HfMoSn2S8 (C2/m), +1.5% biaxial strain in the (010) plane, other dimensions held / DFT (r2SCAN) / density of states within about 0.4 eV of the Fermi level 0.434 states/eV per atom / energy relative to the unstrained cell 3.309 meV/atom / mean in-plane stress, positive in tension 1.521 GPa
HgCdZn2Te4 (P-4m2) / DFT (r2SCAN) (remark: doubtful) / lattice thermal conductivity along the c axis at 300 K 1.280 W/(m K)
InGa3AlSb5 (R3m), (0001) plane strained biaxially by -2% / DFT (r2SCAN) / strain normal to the (0001) plane 0.989 %
Na2ZnOTe (P4/mmm) / DFT (PBEsol) / elastic constant C44 42.95 GPa / Poisson's ratio (Hill average) 0.263 / longitudinal speed of sound in a polycrystal 4.175 km/s / transverse speed of sound in a polycrystal 2.368 km/s / elastic Debye temperature 299.3 K
Pd4Ni (Immm), keeping the Rh4Ni lattice / mBEEF / magnetic moment 0.48 μB per atom
Ba2Zn2SiAl (P-6m2), keeping the Ba2Zn2SiSn lattice / DFT (PBEsol) / phonon-limited resistivity at 300 K 60.3 μΩ cm
RbCeS2 (R-3m), +2.4% uniaxial strain along [1-100] / DFT (r2SCAN) / magnetic moment 0.25 μB per atom
RuPt (P4/nmm) / DFT (r2SCAN) (remark: without LO-TO splitting) / highest zone-center phonon 242 cm⁻¹
TaMo7 (P4/mmm) / PET-OMat-S (machine-learned potential) (remark: without LO-TO splitting) / highest zone-center phonon 249 cm⁻¹
Hf2SiAsTe2 (P-4m2) / r²SCAN+D3(BJ) / density of states within about 0.4 eV of the Fermi level 0.223 states/eV per atom
Pb2Sn2Se2STe (Cm), ε_biax = +3% in the (001) plane, all other strains zero / hybrid DFT (HSE06) / computed band gap 0.82 eV
Mg2HgZn2Se5 (I-4m2) / r²SCAN+D4+SOC / volume 25.1 Å³ per atom
L12 CrPt3 (Pm-3m), (001) plane strained biaxially by +1.5% / hybrid DFT (HSE06) (remark: without LO-TO splitting) / highest zone-center phonon 197 cm⁻¹
MnPt5 (Cmmm) / DFT (PBEsol) / bulk modulus 257 GPa
SrMg2TeO6 (R-3) / DFT (r2SCAN) / computed smallest direct gap 4.262 eV
In2S2Se (R-3m) / rVV10 / volume 24.2 Å³ per atom
CaRhSi5 (P4/mmm) / DFT (PBEsol) (remark: without LO-TO splitting) / highest zone-center phonon 348 cm⁻¹
BeTe (beryllium telluride) (F-43m) / DFT (r2SCAN) / volume 22.7 Å³ per atom
In4Sb3As (Pm-3m) / hybrid DFT (HSE06) / density of states within about 0.4 eV of the Fermi level 0.489 states/eV per atom / highest zone-centre vibration of the computed cell 144.7 cm⁻¹
Ir2Al3 (I4/mmm) / DFT (PBEsol) / volume 13.9 Å³ per atom
BaSr3AsSbBr2 (Pm) / DFT (r2SCAN) / density 4.287 g/cm³ / mean distance to the nearest neighbour 3.184 Å / lattice constant a 8.022 Å / lattice constant b 4.721 Å / lattice constant c 8.315 Å / β of the conventional cell 111.4 °
LaAgAl6 (P4/mmm) / PBEsol+D3(BJ) / density of states within about 0.2 eV of the Fermi level 0.277 states/eV per atom
Ag4TiS4 (I-42m) / PET-OMAD-S+D3(BJ) (machine-learned potential) (remark: without LO-TO splitting) / highest zone-center phonon 406 cm⁻¹
MgNbPd6 (P4/mmm) / SG4 / volume 14.9 Å³ per atom
infinite-layer SrCuO2, (001) plane strained biaxially by -1.6% / hybrid DFT (HSE06) / lowest optical phonon at the zone centre (negative if imaginary) 156.6 cm⁻¹
CuCrO2 (copper(I) chromite) (Cmcm), [100] axis strained uniaxially by -3% / DFT (r2SCAN) / highest zone-centre vibration of the computed cell 744.9 cm⁻¹ / largest spin moment on one atom 2.534 μB / energy relative to the unstrained cell 7.037 meV/atom / uniaxial stress, positive in tension -7.008 GPa; vs expt.: CuCrO2 (R-3m): ordered moment = 2.8 μB (for Cr, give or take 0.2, the largest moment of an elliptical helix, at 5 K, by neutron diffraction, on a single crystal)
TiNb2RuN2 (Imm2) / DFT (PBEsol) / formation energy -0.85 eV per atom
half-Heusler ZrPtPb / DFT (r2SCAN) / electron effective mass 0.80 electron masses
YHBr2 (P6_3/mmc), (0001) plane strained biaxially by +1.2% / rVV10 / volume 22.8 Å³ per atom
Sn6SiO8 (F-43m), at 5 GPa / hybrid DFT (HSE06) / computed band gap 1.64 eV
HfTiAu2 (P4mm), at 5 GPa / DFT (PBEsol) / lowest optical phonon at the zone centre (negative if imaginary) 107.0 cm⁻¹
Lu2BiSbO6 (R3) / DFT (PBEsol) / mean electronic relative permittivity 5.090 / long-wavelength refractive index (mean over directions) 2.256 / birefringence (extraordinary less ordinary index) -0.053